HSE06 hybrid DFT predicts that the cesium iron oxide CsFe2O4 [No. 1] has a computed Eg^dir of 1.88 eV and a density ρ of 3.73 g cm⁻³.

r2SCAN+U+rVV10 gives LiNbO3-type FeScO3 an atomic volume of 10.8 Å³ per atom.

r2SCAN meta-GGA predicts that the barium iron molybdenum oxide Ba2FeMoO6 [No. 123] has an atomic volume of 13.2 Å³ per atom. Experimentally, Ba2FeMoO6 (Fm-3m) has a volume of 13.13 Å³/atom (diffraction).

r2SCAN+rVV10 predicts that the sodium dysprosium scandium selenide Na2DyScSe4 [No. 166] (remark: 4f moments left out) has a total magnetic moment per atom of 0.00 μ_B/atom.